Computed values

formula & space group & system & method & calculated smallest direct gap [eV] & measured \\
\hline
TaVO5 & P21/m & (010) surface, 5.6 Å film & HSE06 hybrid DFT & 3.665 & - \\
Sb$_{2}$Se$_{3}$ & Pnma & atomically thin sheet, 2 layers & PBE+D3(BJ) & 0.869 & bulk Sb2Se3 (orthorhombic, Pnma): smallest direct gap 1.17 eV (298 K) \\
aluminum nitride AlN & F$\bar{4}$3m & (110)-oriented surface, 4.6 Å film & HSE06@PBE & 3.491 & AlN (F-43m): smallest direct gap 5.93 eV (film, spectroscopic ellipsometry) \\
In4AlP3As2 & Cm & (010) surface, 4.2 Å film & HSE06@PBE & 2.351 & - \\
(110)-oriented rock salt NaCl surface & Fm$\bar{3}$m & 14.1 Å film & PBE0@PBE & 6.355 & bulk NaCl (Fm-3m): band gap 8.5 eV \\
In$_{2}$O$_{2}$ClBr & Pmm2 & - & PBE+D3(BJ) & 2.217 & - \\
chalcopyrite NaPN2 & I-42d & (110) surface, 8.8 Å film & r2SCAN meta-GGA & 3.367 & - \\
GeSSe & P3m1 & - & HSE06 hybrid DFT & 1.499 & - \\
rock-salt SnSe & Fm-3m & (001) surface, 15.0 Å film & SCAN & 0.222 & bulk SnSe (orthorhombic, Pnma): smallest direct gap 1.2 eV (300 K) \\
AlOCl & Pmmn & - & r²SCAN+D3(BJ) & 7.033 & - \\
(100)-oriented ordered Ga$_{0.8}$Al$_{0.2}$Sb surface & Imm2 & 4.4 Å film & DFT-LDA & 1.271 & Ga0.8Al0.2Sb (alloy, F-43m): band gap 0.94 eV (300 K, cast ingot, p-type 8.6e17 to 2.8e18 cm-3, optical) \\
GaTeCl & Pnnm & sheet, 2 layers & r²SCAN+D3(BJ) & 2.755 & - \\